Q: What does DFT-PBEsol give for ThBi (P63/mmc)?
A: The ΔHf is -0.50 eV atom⁻¹.

Q: What does LMBJ give for β-TaNO (at 20 gigapascals)?
A: The calculated direct gap Eg,dir is 3.309 eV.
As measured, TaNO (P21/c) at ambient pressure has a smallest direct gap of 2.67 eV (powder, optical).

Q: What does MACE-MPA-0 (machine-learned potential) give for PbB2Se4 (I422, tetragonal)?
A: The average volume per atom is 23.4 Å³/atom.

Task: estimate the MN15-L result for HfPtS3Te (P3m1, trigonal) ([0001] axis strained uniaxially by +3%).
Answer: strong-absorption onset (α = 10 μm⁻¹) 1.521 eV, reflectivity R(λ = 589 nm) 35.89 %, index of refraction n for 589 nm light 3.350, extinction coefficient k at 589 nm 1.407, index of refraction n for 193 nm light 2.327 and extinction coefficient k at 193 nm 1.680

Q: What does DFT-r2SCAN give for Co5Fe (Cmmm, orthorhombic)?
A: The theoretical density is 8.837 g/cm^3, the average nearest-neighbor distance is 2.457 Å, the unit-cell parameter a is 3.507 Å, the b is 10.70 Å, the c lattice constant is 3.512 Å and the average of the 12 shortest interatomic distances from the Co site is 2.491 Å.

Q: What does rev-vdW-DF2 give for manganese ditelluride (MnTe2) (Cmce, orthorhombic) ((001) biaxial strain, ε = -0.8%)?
A: The average volume per atom is 25.5 Å³/atom.
Measurements on unstrained MnTe2 (Pa-3) find a volume of 27.89 Å³/atom (diffraction).

Task: estimate the mBEEF result for C16H28CuN2O2 (C2/c, monoclinic) (-2.25% (100) biaxial strain, out-of-plane dimension fixed).
Answer: magnetic moment per atom 0.02 μ_B/atom

Task: estimate the DFT-HSE06 result for Pb6CdSTe6 (R3m).
Answer: calculated bandgap 0.98 eV